## monoclinic ordered GaSe0.75S0.25 (Cm), nanosheet, N = 2 layers
r2SCAN meta-GGA results
remark: doubtful
ionization potential: 5.90 eV

## W2SeTe3 (P2/m), sheet, 4 layers
rev-vdW-DF2 results
ionization potential: 4.48 eV

## CaSnO3 (Cmcm), (110) surface, 12.0 Å film
optB86b-vdW results
ionization potential: 5.77 eV
observed: CaSnO3 (Pnma): ionisation energy = 8.305 eV (film, 12 nm, in situ UPS)

## monoclinic Lu2Ge2O7 (C2/m), (110) surface plane, 5.4 Å thick layer
r2SCAN meta-GGA results
ionization potential: 7.04 eV